DFT results

Task: estimate the r2SCAN result for potassium tungstate [C2/m].
Answer: atomic volume 18 A^3/atom
Experiment gives K2WO4 (C2/m) a volume of 18.36 Å³/atom (diffraction).

Q: What does HSE06 give for kamiokite (Fe2Mo3O8)?
A: The atomic volume is 11 A^3/atom.
When it is measured, the volume is 11.16 Å³/atom (diffraction).

Q: What does PBEsol give for Cl5Pb2Rb [P2_1/c]?
A: The atomic volume is 28 A^3/atom.

Task: estimate the vdW-DF-cx result for calcium hexaboride [Pm-3m].
Answer: atomic volume 10 A^3/atom
In the lab, CaB6 (Pm-3m) shows a volume of 10.21 Å³/atom (diffraction).

Q: What does vdW-DF3-opt2 give for PrAlO3 [R-3c]?
A: The atomic volume is 11 A^3/atom.
Measurements on it find a volume of 10.78 Å³/atom (diffraction).

Task: estimate the rev-vdW-DF2 result for zircon (ZrSiO4).
Answer: atomic volume 11 A^3/atom
As measured, it has a volume of 10.90 Å³/atom (diffraction).

Task: estimate the MS2 result for chalcopyrite copper indium telluride.
Answer: atomic volume 30 A^3/atom
When it is measured, the volume is 29.33 Å³/atom (diffraction).

Q: What does B3LYP give for KZn4(BO3)3 [P2/c]?
A: The atomic volume is 13 A^3/atom.
When it is measured, the volume is 12.70 Å³/atom (diffraction).

Task: estimate the r2SCAN result for BaS2Sn [P2_1/c].
Answer: atomic volume 30 A^3/atom
Experiment gives it a volume of 28.57 Å³/atom (diffraction).

Task: estimate the r2SCAN result for Co2Sc [Fd-3m].
Answer: atomic volume 14 A^3/atom
When it is measured, the volume is 13.63 Å³/atom (diffraction).

Q: What does vdW-DF-cx give for Ag2Gd [I4/mmm]?
A: The atomic volume is 21 A^3/atom.
As measured, Ag2Gd (I4/mmm) has a volume of 21.84 Å³/atom (diffraction).

Task: estimate the BLYP result for rock-salt rubidium chloride [Fm-3m].
Answer: atomic volume 39 A^3/atom
Measurements on RbCl (Fm-3m) find a volume of 35.63 Å³/atom (diffraction).

Task: estimate the r2SCAN+D4 result for cubic Cs2F6KMn.
Answer: atomic volume 18 A^3/atom

Q: What does AM05 give for cotunnite-type PbBr2 [Pnma]?
A: The atomic volume is 58 A^3/atom.
In experiments on it, the volume is 30.32 Å³/atom (diffraction).

Q: What does B3LYP give for Heusler MnNi2Sn [Fm-3m]?
A: The atomic volume is 14 A^3/atom.
As measured, it has a volume of 13.85 Å³/atom (diffraction).

Task: estimate the r2SCAN+D4 result for CoSn-type PbRh.
Answer: atomic volume 21 A^3/atom
Measurements on it find a volume of 20.61 Å³/atom (diffraction).

Q: What does r2SCAN give for cubic europium titanate?
A: The atomic volume is 12 A^3/atom.
Measurements on EuTiO3 (Pm-3m) find a volume of 11.91 Å³/atom (diffraction).

Q: What does BEEF-vdW give for B20 FeGe [P213]?
A: The atomic volume is 13 A^3/atom.
As measured, it has a volume of 12.89 Å³/atom (diffraction).

Q: What does PBEsol give for Ba2O7Si2Zn [C2/c]?
A: The atomic volume is 15 A^3/atom.
In the lab, it shows a volume of 14.81 Å³/atom (293 K, diffraction).

Q: What does HSE06 give for Ni3Ti-type HfPd3?
A: The atomic volume is 16 A^3/atom.
As measured, it has a volume of 15.57 Å³/atom (diffraction).

Q: What does HSE06 give for hcp scandium?
A: The atomic volume is 25 A^3/atom.
In the lab, Sc (P63/mmc) shows a volume of 24.97 Å³/atom (diffraction).

Q: What does PBEsol give for rock-salt lanthanum nitride?
A: The atomic volume is 18 A^3/atom.
In the lab, LaN (Fm-3m) shows a volume of 18.50 Å³/atom (diffraction).

Task: estimate the HSE06 result for Y2Mo4O15 [P21/c].
Answer: atomic volume 16 A^3/atom
As measured, it has a volume of 15.79 Å³/atom (293 K, diffraction).

Task: estimate the r2SCANh result for CuSiO3·H2O [R-3].
Answer: atomic volume 10 A^3/atom
In the lab, it shows a volume of 9.92 Å³/atom (diffraction).